Q: What does r2SCAN+rVV10 give for Zn3Al2Sn3As8 [I-43m]?
A: The volume is 24 Å³ per atom.

Q: What does r2SCAN+rVV10 give for Al1 Ga2 S4 [R-3m, #166]?
A: The volume is 20 Å³ per atom.

Task: estimate the DFT-r2SCAN result for Al1 Tc1 [P4/mmm, #123].
Answer: volume 14 Å³ per atom

Task: estimate the DFT-r2SCAN result for WSb6O12 [R-3].
Answer: volume 20 Å³ per atom

Q: What does SCAN give for pyrochlore Hg2Sb2O7?
A: The volume is 13 Å³ per atom.

Task: estimate the DFT-r2SCAN result for B12 Li3 Na1 Ti4 [R-3m, #166].
Answer: volume 10 Å³ per atom

Q: What does r2SCANh give for In15 Mo8 O48 Rh1 [Cmm2, #35]?
A: The volume is 12 Å³ per atom.

Task: estimate the r2SCAN+rVV10 result for Ca1 O4 Rb2 Sn1 [I-4, #82].
Answer: volume 20 Å³ per atom

Q: What does HSEsol give for Cu1 F1 S1 Sr1 [P4/nmm, #129]?
A: The volume is 16 Å³ per atom.
When it is measured, the volume is 16.94 Å³/atom (diffraction).

Task: estimate the r2SCAN+rVV10 result for Hg3 K2 S4 [Pbcn, #60].
Answer: volume 26 Å³ per atom

Task: estimate the r2SCAN+U result for HgMnAs4O12 [P-31m].
Answer: volume 11 Å³ per atom

Q: What does r2SCAN+U+rVV10 give for Cu2 O4 Pb1 [I41/a, #88]?
A: The volume is 11 Å³ per atom.